Calculated properties

* Hg2MgSeTe2 (I-4m2): HSE06 calculated E_gap 0.76 eV
* ordered W0.75Mo0.25Si2 (Cmmm), (010) face, 7.9-Å-thick slab: PW91 calculated E_gap 0.00 eV
* Br2 Cl1 Cr1, sheet: HSE06 calculated E_gap 3.23 eV
* Bi2 S2 Sb2 Se3 Te1 (Pm), sheet, layer count 1: PBE+D3(BJ) calculated E_gap 0.63 eV
* S2 Se2 Te1 Zn5 (R3m): GGA-PBEsol calculated E_gap 0.32 eV
* LaCo2Ni2Zn intermetallic (Ama2): optB88-vdW calculated E_gap 0.00 eV
* SnBiSbTe4 (R3m), sheet, 2 layers: HSEsol calculated E_gap 0.65 eV
* Au2Ag7InSn2 (Amm2): r²SCAN calculated E_gap 0.00 eV
* As2 P1 Si3, sheet: LDA calculated E_gap 1.37 eV
* Ge3 Si1 Sn2 (P3m1), (11-20) face, 8.4 Å layer with hydrogen surface passivation: GGA-PBEsol calculated E_gap 0.87 eV
* B1 ScS, (001) face, 12.9-Å-thick slab: LDA calculated E_gap 0.00 eV; vs observed: bulk ScS (Fm-3m): band gap 0 eV (a metal, no gap)
* Cl2 Cs1 I1 (R-3m), (11-20) face, 12.0-Å-thick slab: LDA calculated E_gap 2.08 eV
* 2H-SnS2: HSE06@PBE calculated E_gap 2.04 eV; vs observed: band gap 2.1 eV (berndtite)
* GaAl2As3 (P3m1), (11-20) surface, 10.0 Å film: HSE06@PBE calculated E_gap 1.36 eV
* Mn2CoCuAl4 (Pmmm): GGA-PBE calculated E_gap 0.00 eV
* Bi1 Sb1 Se1 Te2 (C2/m), sheet, layer count 1: LDA calculated E_gap 0.69 eV
* S1 Se1 W1 (R3m): HSE06 calculated E_gap 1.36 eV; vs observed: S1 Se1 W1 (R3m): optical gap 1.77 eV (film, 1 layer, 295 K, micro-photoluminescence peak)
* sodium lithium copper oxide (NaLi3Cu4O4) (Imm2): HSE06+D4 calculated E_gap 2.33 eV
* rhombohedral Al4C3: WC calculated E_gap 1.23 eV; vs observed: band gap 2.3 eV (single crystal, optical absorption)
* Al8 As5 In2 P5 (Cm): revPBE calculated E_gap 1.22 eV
* CaMg2Bi2 intermetallic (P-3m1), (11-20) face, 4.7-Å-thick slab: GGA-PBEsol calculated E_gap 1.23 eV
* F1 H4 N1 (P63mc), (10-10) face, 7.5-Å-thick slab: PW91 calculated E_gap 5.57 eV
* sodium lithium rhodium oxide (Na2LiRh3O6) (C2/m), (010) face, 9.4-Å-thick slab: revPBE calculated E_gap 0.00 eV
* L12 Pt3Zn: LDA calculated E_gap 0.00 eV